r²SCAN run on tetragonal TcSr₂O₄ (No. 139) finished: computed Eg = 1.48 eV
r²SCAN run on cubic perovskite TcSrO₃ finished: volume = 12.4 Å^3/atom
r²SCAN run on ScNi2 (Fd-3m) finished: enthalpy of formation = -0.49 eV/atom [experiment: formation enthalpy = -129 kJ/mol (powder, direct synthesis calorimetry)]
r²SCAN run on orthorhombic CoLaO₂F (No. 62) finished: volume = 12.8 Å^3/atom
r²SCAN run on AlV2O4 (Fd-3m) finished: highest magnetic moment on any atom = 1.77 μB, μ0M = 0.00 T, absolute spin polarisation at the Fermi level = 0.0 %
r²SCAN run on tetragonal MnLaSiF (No. 123) finished: density ρ = 5.52 g/cm3, decomposition energy (negative if stable) = 23 meV/atom, cohesion energy = 5.07 eV/atom, density of states at the Fermi energy = 0.41 per eV per atom
r²SCAN+U run on alpha-iron trifluoride finished: highest magnetic moment on any atom = 4.08 μB, μ0M = 0.00 T, lowest energy among non-FM spin configurations, referenced to FM = -135 meV per magnetic atom [experiment: ordered moment = 4.45 μB (rhombohedral, for Fe, neutron diffraction), saturation magnetisation = 0.00402 T (300 K, weak ferromagnetic moment)]
r²SCAN run on trigonal Co₁₅Th₂Br₂ (No. 147) finished: volume = 16.5 Å^3/atom
r²SCAN run on tetragonal MgBaGeO₄ (No. 82) (remark: without LO-TO splitting) finished: highest Γ-point phonon frequency = 794 cm-1
PET-OMAD, on a structure that it relaxed and DFT didn't run on zabuyelite (lithium carbonate), partner: Li(110) finished: work of adhesion to Li(110) from a machine-learning potential (structure relaxed with the potential, not with DFT) = 0.32 J/m^2
GGA-PBE run on FeSn2 (I4/mcm) finished: density ρ = 8.48 g/cm3, decomposition energy (negative if stable) = 14 meV/atom, cohesion energy = 3.74 eV/atom, density of states at the Fermi energy = 0.28 per eV per atom
r²SCAN run on tetragonal TlRuMn₂Te (No. 129) finished: volume = 21.2 Å^3/atom
GGA-PBE run on Co5Si2 (R-3m) finished: computed Eg = 0.00 eV
HSE run on SrZn(CO3)2 (P-421m) finished: computed smallest valence-to-conduction band separation at the same k-point = 5.61 eV
r²SCAN run on NdMnSiF (P4/nmm) finished: enthalpy of formation = -1.86 eV/atom
r²SCAN+U run on tetragonal manganese monoxide (MnO) (No. 136) finished: volume = 13.9 Å^3/atom [experiment: MnO (Fm-3m): volume = 10.97 Å³/atom (diffraction)]
r²SCAN run on tetragonal Fe₂RaAsP (No. 107) finished: enthalpy of formation = -0.68 eV/atom
r²SCAN run on Heusler TiCo₂Si finished: misfit strain for the best simple symmetry-preserving match to GaAs(111) = 0.8 %
PBE force theorem, Monte Carlo run on tetragonal PtIr₂Mn₅Te₂ (No. 129), transition: Néel finished: force-theorem Neel temperature = 592 K
PET-OMAD, on a structure that it relaxed and DFT didn't run on hexagonal lithium fluoride (LiF) (No. 194), partner: Li(001) finished: work of adhesion to Li(001) from a machine-learning potential (structure relaxed with the potential, not with DFT) = 0.82 J/m^2, wetting ratio Wad/2γ with Li(001) (ML potential at its own optimized geometry, not DFT-optimized) = 0.99, specific interfacial energy with the (001) face of lithium from an ML force field (geometry optimised by the force field rather than DFT) = 0.27 J/m^2
r²SCAN run on RbCoO2 (I-42d) finished: total magnetic moment per atom = 0.00 μ_B/atom
r²SCAN run on MnFe6PtN2 (P4/mmm) finished: volume = 11.3 Å^3/atom
r²SCAN run on orthorhombic MnMoP (No. 62) finished: total magnetic moment per atom = 0.00 μ_B/atom
r²SCAN run on tetragonal Ni₃Mn₂Ge (No. 129) finished: highest magnetic moment on any atom = 3.79 μB, μ0M = 1.49 T, absolute spin polarisation at the Fermi level = 19 %, lowest energy among non-FM spin configurations, referenced to FM = 17 meV per magnetic atom